CuAlSTe (I212121) by r2SCAN0 => calculated band gap 2.63 eV
Ir8Ni (I4/mmm), at 15 GPa by r²SCAN => density of states within about 0.2 eV of the Fermi level 1.009 states/eV per atom
HfRuSi (Pnma, no. 62) by PET-OMat-S (machine-learned potential) (remark: without LO-TO splitting) => highest zone-center phonon 396 cm⁻¹
orthorhombic MnCoSi (Pnma), +1% biaxial strain in the (001) plane by GGA-PBEsol => calculated band gap 0.00 eV
PbSnO3 (Pnma), at 6 GPa by HSE => calculated smallest direct gap 3.297 eV; vs observed: PbSnO3 (Fd-3m) at ambient pressure: band gap 2.8 eV (powder, UV-vis diffuse reflectance)
AlIn5P4Sb2 (Cm, no. 8) by HSE (remark: doubtful: it includes the strain energy of another functional's geometry) => formation energy -0.29 eV per atom
TiMoIrSi3 (Amm2, no. 38) by GGA-PBEsol => calculated band gap 0.00 eV
ilmenite CdSnO3 (R-3, no. 148), +2.4% [1-100] uniaxial strain by HSE => lattice constant c 14.99 Å, density 7.089 g/cm³, mean distance to the nearest neighbour 2.083 Å, shortest distance from Cd to its first shell of neighbours 2.215 Å, longest distance from Cd to its first shell of neighbours 2.557 Å, mean transverse strain -0.828 %; vs observed: unstrained CdSnO3 (ilmenite, R-3): a = 5.454, c = 14.968 Å; unstrained CdSnO3 (perovskite type, Pnma): density 7.615 g/cm³ (X-ray cell volume)